r²SCAN predicts that Ti4NiBi2 (space group I4/mcm) (nonmagnetic calculation) has a volume of 19.3 Å³/atom. r²SCANh gives Mg7ZnGa16Si8As32 (space group I-42m) a volume of 22.8 Å³/atom. r²SCAN gives TiTa4W3 (space group R3m) a volume of 16.9 Å³/atom. r²SCAN+rVV10 predicts that AgHg2BS4 (space group Pmn21) has a volume of 20.5 Å³/atom. r²SCAN+rVV10 gives Cu2MgSiTe4 (space group I-42m) a volume of 27.4 Å³/atom. r²SCAN+rVV10 gives RbPrCdTe3 (space group Cmcm) a volume of 36.8 Å³/atom. r²SCANh predicts that Sr7PbNb16O32 (space group Cm) has a volume of 13.3 Å³/atom. r²SCAN predicts that GaPO4 (space group C2221) has a volume of 14.0 Å³/atom. Measurements on it find a volume of 13.89 Å³/atom (diffraction).